Q: What does LDA (VWN) give for NiCuAl in I4mm (+2% biaxial (100) strain at constant perpendicular cell length)?
A: The average DOS within approximately ±0.2 eV of the Fermi level is 0.455 states/eV per atom and the ⟨vF⟩ is 6.457 10⁵ m/s.

Q: What does DFT (PBE) give for GeInSbTe4 in I-4m2 (remark: doubtful)?
A: The average DOS within approximately ±0.2 eV of the Fermi level is 0.321 states/eV per atom.

Q: What does DFT (PBEsol) give for thorium hexaboride in Pm-3m (+1.6% biaxial (001) strain at constant perpendicular cell length)?
A: The average DOS within approximately ±0.2 eV of the Fermi level is 0.234 states/eV per atom, the strain-induced change in total energy is 8.592 meV atom⁻¹ and the average in-plane normal stress (+ tensile, − compressive) is 8.486 GPa.

Q: What does DFT (PBEsol) give for TiNbMo2 in Fm-3m?
A: The average DOS within approximately ±0.2 eV of the Fermi level is 1.082 states/eV per atom, the ⟨vF⟩ is 5.125 10⁵ m/s, the isotropically averaged Drude plasma energy is 7.807 eV and the direction-averaged resistivity scaling figure of merit (ρ0λ) is 5.173 10⁻¹⁶ Ω m².

Q: What does revTPSS give for TaOsMgZn in P4mm (pressure: 8 GPa)?
A: The average DOS within approximately ±0.2 eV of the Fermi level is 0.459 states/eV per atom and the ⟨vF⟩ is 4.440 10⁵ m/s.

Task: estimate the DFT-LDA result for NbMoCN in P3m1.
Answer: average DOS within approximately ±0.2 eV of the Fermi level 0.391 states/eV per atom and ⟨vF⟩ 3.300 10⁵ m/s

Task: estimate the DFT (PBEsol) result for a sheet of PdTa2S4Se2 (+2% biaxial strain in its plane).
Answer: average DOS within approximately ±0.2 eV of the Fermi level 0.137 states/eV per atom

Q: What does RPBE give for a sheet of TiSTe (+2% biaxial strain in its plane) (remark: doubtful)?
A: The average DOS within approximately ±0.2 eV of the Fermi level is 0.302 states/eV per atom.

Q: What does PBEsol+SOC give for Zr2PtCu in P4/mmm?
A: The average DOS within approximately ±0.2 eV of the Fermi level is 0.892 states/eV per atom and the ⟨vF⟩ is 3.642 10⁵ m/s.

Task: estimate the AM05 result for CuAsSe2 in P-4m2 (remark: doubtful: it relaxed to a cell whose proportions differ from the given one's by over 8%).
Answer: average DOS within approximately ±0.2 eV of the Fermi level 0.217 states/eV per atom, ⟨vF⟩ 3.036 10⁵ m/s and E − E(R3m) 0.20 meV atom⁻¹

Q: What does DFT-LDA give for ZrTaSi2 in R-3m?
A: The average DOS within approximately ±0.2 eV of the Fermi level is 0.572 states/eV per atom and the ⟨vF⟩ is 4.296 10⁵ m/s.

Task: estimate the DFT (PBEsol) result for fcc nickel.
Answer: average DOS within approximately ±0.2 eV of the Fermi level 1.635 states/eV per atom, ⟨vF⟩ 2.901 10⁵ m/s, spin polarisation in the vicinity of the Fermi level -79.17 % and largest single-site spin moment (m_max) 0.685 Bohr magnetons
Experiment gives it an ordered moment of 0.62 μB (for Ni, neutron scattering).

Task: estimate the LAK result for ordered Sn0.4Ge0.2Si0.4 in R3m ((0001) plane strained biaxially by +1%).
Answer: average DOS within approximately ±0.2 eV of the Fermi level 0.018 states/eV per atom

Task: estimate the GFN1-xTB (tight binding) result for a sheet of Nb3SnSe2S6 (+3% biaxial strain in its plane).
Answer: average DOS within approximately ±0.2 eV of the Fermi level 0.793 states/eV per atom, strain-induced change in total energy 10.78 meV atom⁻¹ and mean in-plane 2D stress (positive = tensile) 1.636 N/m

Task: estimate the DFT (PBE) result for Ni7Ru in Im-3m.
Answer: average DOS within approximately ±0.2 eV of the Fermi level 1.660 states/eV per atom, spin polarisation in the vicinity of the Fermi level -28.13 % and largest single-site spin moment (m_max) 0.856 Bohr magnetons

Q: What does r2SCAN meta-GGA give for PdPtSi2 in Pmc2_1?
A: The average DOS within approximately ±0.2 eV of the Fermi level is 0.239 states/eV per atom.

Task: estimate the DFT (PBEsol) result for FeCoPd in P3m1 (+1% uniaxial strain along [0001]).
Answer: average DOS within approximately ±0.2 eV of the Fermi level 1.206 states/eV per atom, ⟨vF⟩ 2.437 10⁵ m/s, spin polarisation in the vicinity of the Fermi level -71.69 %, largest single-site spin moment (m_max) 2.688 Bohr magnetons, strain-induced change in total energy 0.828 meV atom⁻¹ and applied uniaxial stress (σ > 0 for tension) 2.060 GPa

Q: What does DFT (PBEsol) give for CsBa in C2/m (-1% uniaxial strain along [010])?
A: The average DOS within approximately ±0.2 eV of the Fermi level is 1.456 states/eV per atom, the strain-induced change in total energy is 0.131 meV atom⁻¹ and the applied uniaxial stress (σ > 0 for tension) is -0.041 GPa.

Task: estimate the DFT (PBE) result for HfCoIr2Si4 in Pm (-3% biaxial strain in the (001) plane).
Answer: average DOS within approximately ±0.2 eV of the Fermi level 0.380 states/eV per atom

Task: estimate the DFT (PBEsol) result for Sc2MnBiO6 in R3.
Answer: average DOS within approximately ±0.2 eV of the Fermi level 0.386 states/eV per atom, spin polarisation in the vicinity of the Fermi level 100 % and largest single-site spin moment (m_max) 3.922 Bohr magnetons

Q: What does revTPSS give for ordered Sn0.25Si0.625Ge0.125 in P3m1 (-0.5% uniaxial strain parallel to [11-20])?
A: The average DOS within approximately ±0.2 eV of the Fermi level is 0.070 states/eV per atom.

Q: What does rev-vdW-DF2 give for HfVS4 in P-3m1 ((0001) plane strained biaxially by -3.6%) (remark: doubtful)?
A: The average DOS within approximately ±0.2 eV of the Fermi level is 0.326 states/eV per atom, the largest single-site spin moment (m_max) is 0.825 Bohr magnetons and the strain-induced change in total energy is 27.66 meV atom⁻¹.

Q: What does DFT (PBE) give for VGeSi in F222 ((010) plane strained biaxially by +1.6%)?
A: The average DOS within approximately ±0.2 eV of the Fermi level is 0.685 states/eV per atom, the strain-induced change in total energy is 8.136 meV atom⁻¹ and the average in-plane normal stress (+ tensile, − compressive) is 5.595 GPa.

Q: What does DFT (PBE) give for ordered Hf0.25Zr0.75C in P4/mmm (+1% biaxial (001) strain at constant perpendicular cell length)?
A: The average DOS within approximately ±0.2 eV of the Fermi level is 0.147 states/eV per atom.

Q: What does DFT (PBE) give for K2NiF4-type distrontium ruthenate ((001) plane strained biaxially by -1.6%)?
A: The average DOS within approximately ±0.2 eV of the Fermi level is 0.441 states/eV per atom, the spin polarisation in the vicinity of the Fermi level is 9.32 %, the largest single-site spin moment (m_max) is 0.120 Bohr magnetons, the strain-induced change in total energy is 7.308 meV atom⁻¹ and the average in-plane normal stress (+ tensile, − compressive) is -5.573 GPa.

Q: What does DFT (PBE) give for Co2Pt3PdNi2 in Pmm2 ((100) plane strained biaxially by -3%)?
A: The average DOS within approximately ±0.2 eV of the Fermi level is 1.451 states/eV per atom, the spin polarisation in the vicinity of the Fermi level is -66.63 %, the largest single-site spin moment (m_max) is 1.915 Bohr magnetons, the strain-induced change in total energy is 21.48 meV atom⁻¹ and the average in-plane normal stress (+ tensile, − compressive) is -9.003 GPa.

Task: estimate the DFT (PBE) result for Ba2PNbO6 in P4/mmm.
Answer: average DOS within approximately ±0.2 eV of the Fermi level 0.063 states/eV per atom

Task: estimate the rSCAN result for aluminum in Fm-3m.
Answer: average DOS within approximately ±0.2 eV of the Fermi level 0.369 states/eV per atom and E − E(P63/mmc) -17.62 meV atom⁻¹

Task: estimate the r2SCAN+D3(BJ) result for KWO3 in Pm-3m.
Answer: average DOS within approximately ±0.2 eV of the Fermi level 0.199 states/eV per atom

Q: What does r2SCAN+rVV10 give for Li2MnCoP2 in P-4m2 ((001) plane strained biaxially by -1%)?
A: The average DOS within approximately ±0.2 eV of the Fermi level is 0.499 states/eV per atom, the strain-induced change in total energy is 1.774 meV atom⁻¹ and the average in-plane normal stress (+ tensile, − compressive) is -2.199 GPa.

Task: estimate the DFT (PBE) result for WTa2 in Fmmm.
Answer: average DOS within approximately ±0.2 eV of the Fermi level 0.907 states/eV per atom and ⟨vF⟩ 5.706 10⁵ m/s

Task: estimate the DFT (PBEsol) result for Cs2AgCoF6 in Fm-3m (remark: doubtful: the average over energy may be far from the value at the Fermi level itself, and can even change the other way).
Answer: average DOS within approximately ±0.2 eV of the Fermi level 0.960 states/eV per atom